| Crystal | Space group | Case | experimental value | Theory | Remark | Result |
|---|---|---|---|---|---|---|
| Zr2GeC | R3m, rhombohedral | - | - | HSE | - | energy of formation -0.9 eV per atom |
| SrCoSi | P4/nmm, tetragonal | - | - | HISS+SOC | - | volume 23 Å³ per atom |
| HfSi5C6 | R3, rhombohedral | - | - | GFN1-xTB (tight binding) | - | volume 12 Å³ per atom |
| BaNbSbO6 | Cm, monoclinic | - | - | mBEEF | - | energy of formation -2.6 eV per atom |
| Sr3Fe2O5 | Immm, orthorhombic | at 6 GPa | - | r2SCAN+rVV10 | - | net moment 0.7 μB per atom |
| ZrSi | Fm-3m | - | - | PET-OMAD-S (machine-learned potential) | - | shear modulus (Hill average) 41.15 GPa; Young's modulus (Hill average) 110.5 GPa; elastic constant C11 300.3 GPa; elastic constant C12 26.17 GPa; elastic constant C44 12.66 GPa; Poisson's ratio (Hill average) 0.343 |
| Hg2AgInSe4 | I-42m, tetragonal | - | - | GGA-PBEsol | - | shear modulus (Hill average) 14.39 GPa; Young's modulus (Hill average) 39.58 GPa; elastic constant C11 63.64 GPa; elastic constant C12 47.68 GPa; elastic constant C13 47.45 GPa; elastic constant C33 62.82 GPa |
| WRuAl2 | I4/mmm, tetragonal | - | - | LDA (VWN) | - | density of states within about 0.2 eV of the Fermi level 0.729 states/eV per atom; mean Fermi velocity 5.142 10⁵ m/s |
| Ge3Si2C | P3m1, trigonal | +1% biaxial strain in the (10-10) plane, other dimensions held | - | DFT-LDA | - | calculated band gap 0.0 eV |
| VS2IBr | P-1, triclinic | on the lattice of NbS2IBr | - | MACE-MPA-0+D3(BJ) (machine-learned potential) | without LO-TO splitting | top optical phonon 556 cm⁻¹ |
| GaAl2N3 | Imm2, orthorhombic | - | GaAl2N3 (alloy, P63mc): band gap = 4.87 eV (film, optical transmittance and reflectance) | DD-r2SCANH | - | calculated band gap 5.3 eV |
| Fr2AuCl5 | P4/mmm, tetragonal | on the lattice of Fr2CuCl5 | - | GGA-PBEsol | without LO-TO splitting | top optical phonon 295 cm⁻¹ |
| Au2ZnSnS4 | I-42m, tetragonal | on the lattice of Ag2ZnSnS4 | - | GGA-PBEsol | - | lowest optical phonon at the zone centre (negative if imaginary) -37.32 cm⁻¹ |
| CoCuAl5 | Cm, monoclinic | - | - | HISS+SOC | - | density of states within about 0.2 eV of the Fermi level 0.307 states/eV per atom |
| Au2In | I4/mmm, tetragonal | - | - | HSE12+SOC | - | density of states within about 0.2 eV of the Fermi level 0.283 states/eV per atom; mean Fermi velocity 12.33 10⁵ m/s |
| Sc4PdAg | Cmmm, orthorhombic | - | - | MACE-MPA-0 (machine-learned potential) | - | volume 21 Å³ per atom |
| CuSe | Pmmn, orthorhombic | on the lattice of CuTe | - | HSE06+D3(BJ) | - | lowest optical phonon at the zone centre (negative if imaginary) 50.19 cm⁻¹ |
| VRh | Pm-3m, cubic | - | - | rSCAN | - | net moment 1.0 μB per atom |
| ZnInGaTe2S2 | P1, triclinic | - | - | HSE | - | calculated band gap 2.0 eV |
| ordered Cd0.4Zn0.6Te | I-4m2, tetragonal | - | - | HSE | - | lattice constant a 4.449 Å; lattice constant c 31.76 Å; density 5.593 g/cm³; mean distance to the nearest neighbour 2.706 Å; shortest distance from Zn to its first shell of neighbours 2.676 Å; longest distance from Zn to its first shell of neighbours 2.682 Å |
| HfMoC | Fmmm, orthorhombic | - | - | r2SCAN-L | - | volume 13 Å³ per atom |
| antifluorite Mg2C | - | +0.75% biaxial strain in the (110) plane | - | PET-OMat-S (machine-learned potential) | - | volume 14 Å³ per atom |
| B3PAsSb | Imm2, orthorhombic | - | - | PET-MAD-S 1.6 (machine-learned potential) | without LO-TO splitting | top optical phonon 741 cm⁻¹ |
| SrCaAlTaO6 | F-43m, cubic | - | - | GGA-PBEsol | doubtful: the cell and its end members may not have kept one structure | energy of mixing from Sr2AlTaO6 and Ca2AlTaO6 in the Fm-3m structure 2.584 meV/atom |
| AgVO3 | R-3c, rhombohedral | - | - | GGA-PBEsol | - | density of states within about 0.2 eV of the Fermi level 0.455 states/eV per atom |
| Zr2PtPdSi2 | P-6m2, hexagonal | - | - | PET-OMAD-S (machine-learned potential) | - | shear modulus (Hill average) 50.57 GPa; Young's modulus (Hill average) 135.9 GPa; elastic constant C11 292.3 GPa; elastic constant C12 149.3 GPa; elastic constant C13 137.9 GPa; elastic constant C33 121.7 GPa |
| MgTiAuCu | F-43m, cubic | - | - | HSE | - | density of states within about 0.2 eV of the Fermi level 0.380 states/eV per atom; mean Fermi velocity 5.009 10⁵ m/s |
| Cu3ZnAl2 | P4/mmm | - | - | r²SCAN | - | volume 13 Å³ per atom |
| Sr2Zn3O5 | Immm | - | - | GGA-PBEsol | - | hole mass (harmonic mean over directions) 1.229 m_e; shear modulus (Hill average) 55.00 GPa; Young's modulus (Hill average) 143.2 GPa; Poisson's ratio (Hill average) 0.302; longitudinal speed of sound in a polycrystal 5.744 km/s |
| ZrVPb | I4/mmm | - | - | DFT-LDA | - | density of states within about 0.2 eV of the Fermi level 0.714 states/eV per atom |
| TiHfW2N4 | Pmm2 | - | - | r²SCAN | - | energy of formation -1.0 eV per atom |
| BaZnO2 | R-3m | - | - | GGA-PBEsol | - | lowest optical phonon at the zone centre (negative if imaginary) 102.4 cm⁻¹; mean lattice thermal conductivity at 300 K 7.935 W/(m K); lattice thermal conductivity across the c axis at 300 K 6.802 W/(m K); lattice thermal conductivity along the c axis at 300 K 10.20 W/(m K); mean lattice thermal conductivity at 300 K with a single isotope of each element 7.997 W/(m K) |